Computed values

formula  symmetry  method  result  observed
iron(II) oxide  C2/c  HSE06  largest site-resolved magnetic moment 3.39 μ_B; magnetisation μ_0M 0.00 T; energy advantage of parallel spin alignment over the best alternative arrangement -54 meV per magnetic atom  FeO (Fm-3m): ordered moment = 4.03 μB (for Fe, for the composition Fe₀.₉₉O, at 8 K, by neutron diffraction, on a powder)
Mn2CoB2  P4/mbm  r2SCAN  largest site-resolved magnetic moment 2.79 μ_B; magnetisation μ_0M 1.78 T; absolute spin polarisation at the Fermi level 47 %; energy advantage of parallel spin alignment over the best alternative arrangement 95 meV per magnetic atom  -
GaVO2  C2/m  r2SCAN+U  largest site-resolved magnetic moment 1.46 μ_B; magnetisation μ_0M 0.00 T; absolute spin polarisation at the Fermi level 0.00 %; energy advantage of parallel spin alignment over the best alternative arrangement -47 meV per magnetic atom  -
CuMg9O10  C2/m  r2SCAN+U+rVV10  largest site-resolved magnetic moment 0.72 μ_B; magnetisation μ_0M 0.00 T; energy advantage of parallel spin alignment over the best alternative arrangement -1 meV per magnetic atom  -